Simulation summary

Compound & Symmetry & Theory & Elastic shear modulus [GPa] & E [GPa] & measured \\
\hline
Hf2 Nb1 Tl1 & Cmcm, no. 63 & r2SCAN & 47 & 125 & - \\
Ni1 Rh1 Sc1 & Imma, no. 74 & r2SCAN & 66 & 175 & - \\
F8 In2 Mn3 & C2/m, no. 12 & r2SCAN+U+rVV10 & 7 & 18 & - \\
güggenite (Cu$_2$MgO$_3$) & - & r2SCAN & 66 & 166 & - \\
Co8 Hf3 Nb1 & R3m, no. 160 & r2SCAN & 87 & 227 & - \\
O4 Pb1 Zr1 & P2/c, no. 13 & r2SCAN & 61 & 161 & - \\
In2 O7 V2 & C2/m, no. 12 & r2SCAN+U+rVV10 & 48 & 130 & - \\
Ti4Al2CN & P-3m1 & r2SCAN & 122 & 291 & Ti2AlC0.5N0.5 (alloy, P63/mmc): shear modulus = 123 GPa (300 K, resonant ultrasound spectroscopy), Young's modulus = 290 GPa (300 K, resonant ultrasound spectroscopy) \\